DFT results

PBEsol gives Sn2GeSiO8 in Cmmm (+0.75% uniaxial strain along [010]) a unit-cell edge length a of 6.367 Å, a unit-cell parameter b of 6.540 Å, a c-axis length of 6.009 Å, a ρ_calc of 6.187 g cm⁻³, a nearest-neighbor distance averaged over all atoms of 1.866 Å and a distance from tin to the closest atom in its first coordination shell of 2.023 Å.

PBE+D3(BJ) gives In3GaTe2Se2 in P3m1 a unit-cell edge length a of 4.120 Å, a c-axis length of 16.82 Å, a ρ_calc of 5.558 g cm⁻³, a nearest-neighbor distance averaged over all atoms of 2.699 Å, a distance from gallium to the closest atom in its first coordination shell of 2.624 Å and a longest Ga–neighbour distance in the first coordination sphere of 2.692 Å.

PBEsol gives cobalt zinc oxide (CoZn4O5) in P3m1 a unit-cell edge length a of 3.211 Å, a c-axis length of 25.67 Å, a ρ_calc of 5.804 g cm⁻³ and a nearest-neighbor distance averaged over all atoms of 1.942 Å.

PBE+D3(BJ) predicts that YTaBr7Cl in P1 (-2.4% biaxial strain in the (100) plane) has a unit-cell edge length a of 6.550 Å, a c-axis length of 7.593 Å, a ρ_calc of 4.533 g cm⁻³, a nearest-neighbor distance averaged over all atoms of 2.535 Å, a distance from chlorine to the closest atom in its first coordination shell of 2.409 Å and a longest Cl–neighbour distance in the first coordination sphere of 2.409 Å.

r2SCAN gives HfTi7Si8 in Pm (+0.5% uniaxial strain along [010]) a unit-cell edge length a of 8.227 Å, a unit-cell parameter b of 3.670 Å, a c-axis length of 8.266 Å, a ρ_calc of 5.085 g cm⁻³, a nearest-neighbor distance averaged over all atoms of 2.490 Å and a distance from hafnium to the closest atom in its first coordination shell of 2.626 Å.

Experimentally, PtS2 (P-3m1) has a = 3.55 Å (CdI2 type) and a density of 7.85 g/cm³ (300 K). PBE+D3(BJ) gives platinum sulfide (PtS2) in P-3m1 a unit-cell edge length a of 3.583 Å, a c-axis length of 4.653 Å, a ρ_calc of 8.319 g cm⁻³, a nearest-neighbor distance averaged over all atoms of 2.396 Å, a distance from sulfur to the closest atom in its first coordination shell of 2.396 Å and a longest S–neighbour distance in the first coordination sphere of 2.396 Å.

PBE predicts that potassium lanthanum titanium oxide (KLaTi2O6) in Amm2 (+2% uniaxial strain along [001]) has a unit-cell edge length a of 7.807 Å, a unit-cell parameter b of 5.596 Å, a c-axis length of 5.717 Å, a ρ_calc of 4.916 g cm⁻³, a nearest-neighbor distance averaged over all atoms of 2.054 Å and a distance from titanium to the closest atom in its first coordination shell of 1.877 Å.

PBE predicts that TiIr2NiSi4 in Pm has a unit-cell edge length a of 4.834 Å, a unit-cell parameter b of 3.777 Å, a c-axis length of 6.317 Å, a ρ_calc of 8.803 g cm⁻³, a nearest-neighbor distance averaged over all atoms of 2.354 Å and an angle between the a and c axes of the conventional cell of 99.31 deg.

PBE gives calcium dysprosium cobalt antimonide (Ca2DyCoSb3) in Pnma a unit-cell edge length a of 12.37 Å, a unit-cell parameter b of 4.477 Å and a c-axis length of 13.95 Å.

PBE predicts that the Mo-Fe-Ni compound MoFeNi in P21/m has a unit-cell edge length a of 4.721 Å, a unit-cell parameter b of 7.637 Å, a c-axis length of 4.722 Å and an angle between the a and c axes of the conventional cell of 119.9 deg.

PBEsol predicts that IrAg2CuAl2 in P-4m2 has a unit-cell edge length a of 4.387 Å, a c-axis length of 5.451 Å, a ρ_calc of 8.317 g cm⁻³, a nearest-neighbor distance averaged over all atoms of 2.487 Å, a distance from silver to the closest atom in its first coordination shell of 2.478 Å and a longest Ag–neighbour distance in the first coordination sphere of 2.761 Å.

Experimentally, BiI (C2/m) has a = 14.359, b = 4.423, c = 10.481 Å (single crystal, 302 K, single-crystal X-ray diffraction, on the paper's own axes). r2SCAN+D3(BJ) predicts that β-BiI (+0.5% uniaxial strain along [100]) has a unit-cell edge length a of 14.91 Å, a unit-cell parameter b of 4.368 Å, a c-axis length of 10.62 Å, a ρ_calc of 6.809 g cm⁻³, a nearest-neighbor distance averaged over all atoms of 3.082 Å and a distance from iodine to the closest atom in its first coordination shell of 3.110 Å.

PBE+U gives potassium nickel titanium oxide (KNiTiO4) in Pnma a unit-cell edge length a of 9.426 Å, a unit-cell parameter b of 2.937 Å and a c-axis length of 12.88 Å.

rev-vdW-DF2 gives Ge2InGaTe5 in P3m1 a unit-cell edge length a of 4.196 Å, a c-axis length of 16.71 Å, a ρ_calc of 6.309 g cm⁻³, a nearest-neighbor distance averaged over all atoms of 2.888 Å, a distance from gallium to the closest atom in its first coordination shell of 2.763 Å and a longest Ga–neighbour distance in the first coordination sphere of 2.763 Å.

Experimentally, unstrained CoSe (hexagonal, P63/mmc) has a density of 7.65 g/cm³ (298 K). PBE predicts that cobalt selenide (CoSe) in Cmcm (+1% biaxial strain in the (001) plane) has a unit-cell edge length a of 3.663 Å, a unit-cell parameter b of 6.337 Å, a c-axis length of 5.185 Å, a ρ_calc of 7.612 g cm⁻³, a nearest-neighbor distance averaged over all atoms of 2.475 Å and a distance from selenium to the closest atom in its first coordination shell of 2.475 Å.

In experiments on LuGaO3 (phase not stated), the density is 8.8 g/cm³. PBE gives lutetium gallium oxide (LuGaO3) in P63/mmc a unit-cell edge length a of 3.481 Å, a c-axis length of 11.80 Å, a ρ_calc of 7.849 g cm⁻³ and a nearest-neighbor distance averaged over all atoms of 2.011 Å.